Formula & Space group & System & Method & Remark & Result & experimental value \\
\hline
CuGaSe2 & P4/mmm & - & r2SCAN meta-GGA & doubtful: it includes the strain energy of another functional's geometry & energy per atom referenced to the I-42d structure 274.0 meV per atom & - \\
CoFe & Cmm2 & under biaxial strain of +1.5% in the (010) plane & MACE-MPA-0 (machine-learned potential) & - & strain energy E_s 6.174 meV per atom; direction-averaged in-plane stress σ_ip (positive for tension) 5.495 GPa & - \\
Cl4PbSn & - & sheet, uniaxial Δa/a_0 = +4% at fixed transverse dimensions, with a the shortest lattice vector & HSE06@PBE & doubtful: the step to a band edge, which was taken from another method's bands, may not hold here & calculated energy gap 3.25 eV & - \\
Al2InP3 & P3m1 & - & DFT-LDA & - & average volume per atom 21.6 A^3/atom & - \\
CSiTaTi & R3m & using the ZrTaCSi cell parameters & revTPSS & - & calculated energy gap 0.00 eV & - \\
Bi2CaPd4Zr & R-3m & at 4 GPa & DFT (PBEsol) & - & relative volume variation -4.008 % & - \\
Ag2Al3Co2In3 & Pm & under biaxial strain of -3% in the (001) plane & vdW-DF-C09 & - & direction-averaged in-plane stress σ_ip (positive for tension) -4.137 GPa & - \\
silicon carbide (SiC) & P-6m2 & under biaxial strain of +2.4% in the (0001) plane & r²SCAN+rVV10 & - & lowest optical-branch frequency at the BZ center (negative for an imaginary mode) 62.87 1/cm & - \\
titanium dioxide (anatase) & - & - & DFT (PBE) & without LO-TO splitting & ω_max(Γ) 603 1/cm & highest zone-centre phonon 639 cm⁻¹ (anatase, powder, Raman) \\
ordered ZnS0.6Se0.4 & R3m & at 3 GPa & PBEsol+D3(BJ) & - & average volume per atom 19.2 A^3/atom & - \\
ordered PbS0.5Se0.5 & P4/mmm & ε_[001] = +3%, uniaxial & MACE-MPA-0 (machine-learned potential) & without LO-TO splitting & ω_max(Γ) 77 1/cm & - \\
CMg2OSr & P3m1 & - & SevenNet-0 (machine-learned potential) & - & lowest optical-branch frequency at the BZ center (negative for an imaginary mode) 128.7 1/cm & - \\
CNNb2 & P4/mmm & under biaxial strain of +0.5% in the (001) plane & r2SCAN meta-GGA & - & perpendicular strain ε_⊥ along the (001) normal -0.257 % & - \\
Hf3Mo3Sn2 & R32 & - & DFT (PBEsol) & - & average DOS within approximately ±0.2 eV of the Fermi level 0.981 states/eV per atom & - \\
MnNi2 & I4/mmm & on the lattice of VNi2 & WC & - & average DOS within approximately ±0.2 eV of the Fermi level 1.450 states/eV per atom; average v_F 2.204 10⁵ m/s; spin polarisation of the electronic states near the Fermi level 47.82 %; highest spin magnetic moment among all atomic sites 2.726 μ_B & - \\
CaMgNb2P4 & P4/mmm & - & DFT (PBE) & doubtful & average DOS within approximately ±0.2 eV of the Fermi level 0.357 states/eV per atom & - \\
Al2Li3 & R-3m & under biaxial strain of +2% in the (0001) plane & DFT (PBEsol) & - & cell parameter a 4.530 angstrom; unit-cell edge length c 14.09 angstrom; density 1.488 g/cm^3; average nearest-neighbor distance ⟨d_NN⟩ 2.755 angstrom; smallest first-neighbour distance of lithium 2.740 angstrom; distance from Li to its farthest first-shell neighbor 3.266 angstrom & unstrained Al2Li3 (R-3m): a = 4.508, c = 14.259 Å \\
ordered Si0.5Ge0.5 & P-6m2 & ε_[11-20] = +2%, uniaxial & revPBE & - & calculated E_g (direct) 0.420 eV & - \\
Ca2HP & P-6m2 & at 6 GPa & AM05 & - & calculated energy gap 1.60 eV & - \\
Li2NbSe7SrTa & Cmmm & - & HSE03 & doubtful: the step to a band edge, which was taken from another method's bands, may not hold here & calculated energy gap 0.00 eV & - \\
CoNi7Si3Ge & Pm & -1.2% uniaxial strain along [001] & PET-OMat-S (machine-learned potential) & - & strain energy E_s 1.090 meV per atom; uniaxial normal stress (compression negative) -2.627 GPa & - \\
AlC2InTi6 & P4/mmm & - & DFT (PBEsol) & - & cell parameter a 4.170 angstrom; unit-cell edge length c 8.332 angstrom; density 5.193 g/cm^3; average nearest-neighbor distance ⟨d_NN⟩ 2.250 angstrom & - \\
AlAs3In2 & I-4m2 & - & DFT (PBEsol) & - & elastic Debye temperature θ_D 272.7 K & - \\
BaO6PbZr2 & Pmm2 & under biaxial strain of +1.5% in the (100) plane & DFT (PBEsol) & - & distance from O to its farthest first-shell neighbor 2.263 angstrom; perpendicular strain ε_⊥ along the (100) normal -0.940 % & - \\